| compound | symmetry | case | method | remark | result | lab value |
|---|---|---|---|---|---|---|
| Y<sub>2</sub>Ag<sub>2</sub>MgGa<sub>2</sub> | P-1 | C2/m order | r2SCAN | - | unit-cell parameter a 4.553 Å; b 5.621 Å; unit cell dimension c 6.631 Å; density 6.247 g/cm³; mean distance to the closest neighbouring atom 2.739 Å | - |
| TaWCSi | R3m | - | LDA | - | density of states N(E) averaged over approximately E<sub>F</sub> ± 0.2 eV 0.732 states/eV per atom; Fermi-surface average of v<sub>F</sub> 4.148 10⁵ m/s | - |
| Cs<sub>2</sub>CdTe<sub>2</sub> | Ibam | - | r2SCAN | - | average electron effective mass 0.26 m₀ | - |
| MnNi<sub>4</sub> | I4/m | - | MEAM (force field) | - | bulk elastic modulus 184 GPa | - |
| RuNi<sub>2</sub>Ga | P4/mmm | - | LDA | - | volume per atom 11.6 A^3/atom | - |
| Ag<sub>2</sub>CdSnSSe<sub>3</sub> | Amm2 | - | PET-OMAD-S (machine-learned potential) | - | Voigt–Reuss–Hill shear modulus 11.13 GPa; Hill-averaged Young's modulus 31.07 GPa; ω<sub>max</sub>(Γ) of the simulation cell 310.0 1/cm; energy per atom referenced to the Cm atomic arrangement 49.23 meV per atom; Poisson's ratio (Voigt–Reuss–Hill average) 0.396; longitudinal sound speed in the polycrystalline material 3.387 km s⁻¹ | - |
| TiAu<sub>4</sub> | I4/m | +1.5% uniaxial strain along [110] | HSE12 | - | volume per atom 16.9 A^3/atom | - |
| Au3Ag7 | C2/m | - | r2SCAN+D3(BJ)-ATM | - | E<sub>form</sub> -0.06 eV per atom | - |
| FeGe<sub>2</sub>F<sub>6</sub> | P-1 | - | r2SCAN+rVV10 | - | highest spin magnetic moment among all atomic sites 3.711 μB | - |
| Mo<sub>3</sub>Co<sub>2</sub>NiSi<sub>3</sub> | P3m1 | +1% uniaxial strain along [1-100] | PBEsol | - | density of states N(E) averaged over approximately E<sub>F</sub> ± 0.2 eV 0.599 states/eV per atom; total energy per atom referenced to zero strain 0.291 meV per atom; axial stress under uniaxial loading (tensile positive) 0.808 GPa | - |
| Nb<sub>2</sub>CrN<sub>3</sub> | I4/mmm | - | PBEsol | - | volume per atom 9.9 A^3/atom | - |
| Cr<sub>2</sub>Co<sub>3</sub>Cu | P4/mmm | - | SevenNet-0 (machine-learned potential) | - | E<sub>form</sub> 0.05 eV per atom | - |
| C<sub>10</sub>H<sub>4</sub>N<sub>2</sub>S<sub>2</sub> | P-1 | - | HSE06+D3(BJ) | - | lowest q = 0 optical phonon frequency ν<sub>opt</sub> (minus sign if imaginary) 58.51 1/cm | - |
| NiPt<sub>3</sub>Si<sub>8</sub> | Pm-3m | +2.4% biaxial strain in the (110) plane, other dimensions held | r2SCAN | - | spectral reflectance at 589 nm 41.75 %; optical extinction coefficient at a wavelength of 193 nm 2.114 | - |
| La4SnPbO10 | P2/m | +4.5% uniaxial strain along [010], other dimensions held | HSE06 | - | calculated direct band gap 2.466 eV; hole effective mass (harmonic mean over directions) 1.846 m₀; total energy per atom referenced to zero strain 25.31 meV per atom; axial stress under uniaxial loading (tensile positive) 12.47 GPa | - |
| Pd3Mg | I4/mmm | - | SCAN | - | Fermi-surface average of v<sub>F</sub> 2.930 10⁵ m/s | - |
| laitakarite (Bi4Se3) | R-3m | +2% biaxial strain in the (10-10) plane | GFN1-xTB (tight binding) | - | total energy per atom referenced to zero strain 5.317 meV per atom; average in-plane normal stress (+ tensile, − compressive) 1.544 GPa | - |
| Ni<sub>2</sub>SiO<sub>4</sub> spinel | - | +3% biaxial strain in the (001) plane | PBEsol+U | - | highest spin magnetic moment among all atomic sites 1.669 μB | unstrained Ni2SiO4 (Pnma): ordered moment 2.03 μB (for Ni, 2 K, neutron powder diffraction) |
| Sr<sub>2</sub>MgAl<sub>7</sub> | P-4m2 | - | MACE-MPA-0 (machine-learned potential) | without LO-TO splitting | ω<sub>max</sub>(Γ) 324 1/cm | - |
| HfZrMo<sub>4</sub>O<sub>16</sub> | C2 | - | PBEsol | - | volume per atom 12.8 A^3/atom | - |
| Mg<sub>2</sub>SnO<sub>4</sub> | C2/m | +0.75% uniaxial strain along [100] | RS-DDH | - | calculated bandgap energy 5.09 eV | - |
| Zn<sub>2</sub>OCl<sub>2</sub> | Fddd | +1.5% uniaxial strain along [001], other dimensions held | HSE06 | doubtful | hole effective mass (harmonic mean over directions) 1.341 m₀ | - |
| C<sub>3</sub>H<sub>3</sub>BrN<sub>2</sub>O<sub>3</sub> | P2<sub>1</sub>/m | +1% biaxial strain in the (001) plane | HISS | - | calculated bandgap energy 4.72 eV | - |
| Ru<sub>5</sub>Co<sub>3</sub>PtNi | P4mm | on the lattice of Fe5Co3PtNi | LDA (VWN) | - | total magnetic moment per atom 0.30 μB per atom | - |
| NiPt3O8 | P-3m1 | +0.75% biaxial strain in the (0001) plane | r2SCAN+rVV10 | - | unit-cell parameter a 6.141 Å; unit cell dimension c 4.068 Å; density 9.649 g/cm³; mean distance to the closest neighbouring atom 1.963 Å; minimum first-shell distance around Ni 1.921 Å; distance from Ni to its farthest first-shell neighbor 1.921 Å | - |
| SnTiBr<sub>6</sub> | C2/m | - | rev-vdW-DF2 | - | volume per atom 30.7 A^3/atom | - |
| Nb<sub>4</sub>Ga<sub>2</sub>BC | P312 | - | r2SCAN | - | density 7.511 g/cm³; mean distance to the closest neighbouring atom 2.352 Å; unit-cell parameter a 5.482 Å; unit cell dimension c 13.61 Å | - |
| Hf<sub>2</sub>NbS<sub>3</sub>Te<sub>3</sub> | P3m1 | -3% biaxial strain in the (0001) plane | r2SCAN+D3(BJ) | - | unit-cell parameter a 3.570 Å; unit cell dimension c 19.40 Å; density 7.202 g/cm³; mean distance to the closest neighbouring atom 2.647 Å; minimum first-shell distance around Nb 2.484 Å; distance from Nb to its farthest first-shell neighbor 2.484 Å | - |
| Cd<sub>2</sub>SnGeAs<sub>4</sub> | Aem2 | - | PET-OMat-S (machine-learned potential) | - | bulk elastic modulus 46 GPa | - |
| Ta<sub>5</sub>VCo<sub>10</sub> | Immm | +1.5% biaxial strain in the (001) plane | PBEsol+DMFT | - | max. long-lived d moment (PM state) 0.555 μB; maximum equal-time d-shell moment 1.898 μB; mass enhancement m*/m 1.473 | - |
| W<sub>2</sub>FeB<sub>2</sub> | P4/mbm | +1.5% uniaxial strain along [001] | PBEsol+SOC | - | total magnetic moment per atom 0.33 μB per atom | - |
| Fe<sub>3</sub>Cu<sub>4</sub> | R3 | - | PBEsol | - | calculated bandgap energy 0.00 eV | - |